{"compound": "As2In5P3", "space_group": "I-4m2", "method": "LAK", "calculated widest DOS gap near the Fermi level EF [eV]": 0.853, "calculated energy of the lowest unoccupied state relative to the highest occupied state [eV]": 0.853, "experiment": "As2In5P3 (alloy, F-43m): band gap = 0.93 eV (film, 4 K, photoluminescence)"}
{"compound": "GePd4Si", "space_group": "C2/m", "method": "PBEsol", "mean atomic volume [Å³/atom]": 15.6}
{"compound": "3C-gallium phosphide", "system": "P-site Ge, 12.5% Ge substitution", "method": "PBE", "unit-cell edge length a [Å]": 5.540, "average nearest-neighbor distance at the 4-coordinate dopant site [Å]": 2.428, "volumetric strain based on volume per atom [%]": 1.862}
{"compound": "MgO4Sn3", "space_group": "P2_1/m", "method": "WC", "effective mass of electrons [m_e]": 0.33}
{"compound": "AlMn2SbY2", "space_group": "Amm2", "method": "MACE-MPA-0 (machine-learned potential)", "mean atomic volume [Å³/atom]": 21.5}
{"compound": "GaAl5P6", "space_group": "Cm", "system": "neutral Al vacancy (site 1 of 5), 36-atom cell", "method": "SCAN", "remark": "doubtful: the moment doesn't fit the electron count, so bands are partly filled on this k-mesh", "net μ_spin per cell [μ_B]": 1.222, "highest spin moment of any atom [μ_B]": 0.305}
{"compound": "tetragonal diplatinum silicide (100)", "system": "slab thickness = 11.9 Å", "method": "PET-OMat-S (machine-learned potential)", "surface energy γ [J/m²]": 1.45}
{"compound": "In3GaAs4", "space_group": "P3m1", "method": "r2SCAN", "formation energy from the elements [eV atom⁻¹]": -0.37}
{"compound": "corundum-type titanium(III) oxide (0001)", "system": "slab thickness = 9.3 Å", "method": "r2SCAN", "remark": "doubtful: it includes the strain energy of another functional's geometry", "surface energy γ [J/m²]": 1.84}
{"compound": "Ir3Ni3Pd2Si4", "space_group": "Pm", "method": "r2SCAN", "DOS near EF (about ±0.4 eV) [states/eV per atom]": 0.422}
{"compound": "PdCoPt3Ni3", "space_group": "P-4m2", "system": "Cu substituting for Pt (next to 4 Ni, 4 Pd and 4 Pt), 16.7% Cu", "method": "LDA", "DOS near EF (about ±0.4 eV) [states/eV per atom]": 1.281, "spin polarisation near the Fermi level [%]": -43.73, "net μ_spin per cell [μ_B]": 9.464, "highest spin moment of any atom [μ_B]": 1.918}
{"compound": "S2Se2SnTi", "space_group": "P3m1", "system": "S-site As (next to 3 Sn), sublattice concentration 1/8", "method": "r2SCAN+D3(BJ)", "remark": "doubtful: the moment doesn't fit the electron count, so bands are partly filled on this k-mesh", "net μ_spin per cell [μ_B]": 0.787, "highest spin moment of any atom [μ_B]": 0.180}
{"compound": "N2ScY (110)", "space_group": "P4/mmm", "system": "slab thickness = 7.0 Å", "method": "PBEsol", "surface energy γ [J/m²]": 1.09}
{"compound": "TiCl3 (titanium trichloride)", "system": "Ti-site Sn in a sheet, 25% Sn substitution", "method": "PBE", "distance between the outermost atomic planes [Å]": 2.967, "average nearest-neighbor distance at the 6-coordinate dopant site [Å]": 2.805, "change in the in-plane area per atom [%]": 13.50}
{"compound": "GeSi3", "space_group": "P-4m2", "method": "PBE", "calculated widest DOS gap near the Fermi level EF [eV]": 0.478, "calculated energy of the lowest unoccupied state relative to the highest occupied state [eV]": 0.478}
{"compound": "Ag (silver)", "space_group": "Fm-3m", "method": "SCAN", "mean atomic volume [Å³/atom]": 16.9, "experiment": "volume = 16.87 Å³/atom (diffraction)"}